DFT results

Q: What does rSCAN give for a two-dimensional crystal of SnCdTe2 (tin cadmium telluride)?
A: The calculated Eg is 1.3 eV.

Task: estimate the PBE0@PBE result for YAl5N6 (space group P-3m1) (at 12 GPa).
Answer: calculated Eg 2.0 eV

Q: What does PBEsol give for intermetallic CuIn2 (space group I4/mmm, tetragonal)?
A: The calculated Eg is 0.0 eV.

Measurements on InP (P63mc) find a band gap of 1.42 eV (nanostructure, 300 K, photoluminescence).
Q: What does r²SCANh give for WZ indium phosphide?
A: The calculated Eg is 1.7 eV.

Task: estimate the PBE0@PBE result for Ga4 Se3 Te1 (space group P3m1, trigonal) (ε_[11-20] = -2.4%, uniaxial).
Answer: calculated Eg 1.8 eV

When CdI2 (phase not stated) is measured, the band gap is 3.1 eV (bulk).
Task: estimate the HSE06@PBE result for 6H-cadmium iodide (space group P-3m1, trigonal).
Answer: calculated Eg 3.0 eV

Q: What does rVV10 give for Co1 Cu1 H4 O4 (space group P-1, triclinic) (ε_[100] = -0.8%, uniaxial) (remark: doubtful: the gap is so narrow that the bands may be crossed or inverted)?
A: The calculated Eg is 0.1 eV.

In experiments on In2O3 (cubic, Ia-3), the band gap is 2.8 eV (direct).
Task: estimate the HSE06@PBE result for In2O3 (indium(III) oxide) (space group R-3, rhombohedral).
Answer: calculated Eg 2.5 eV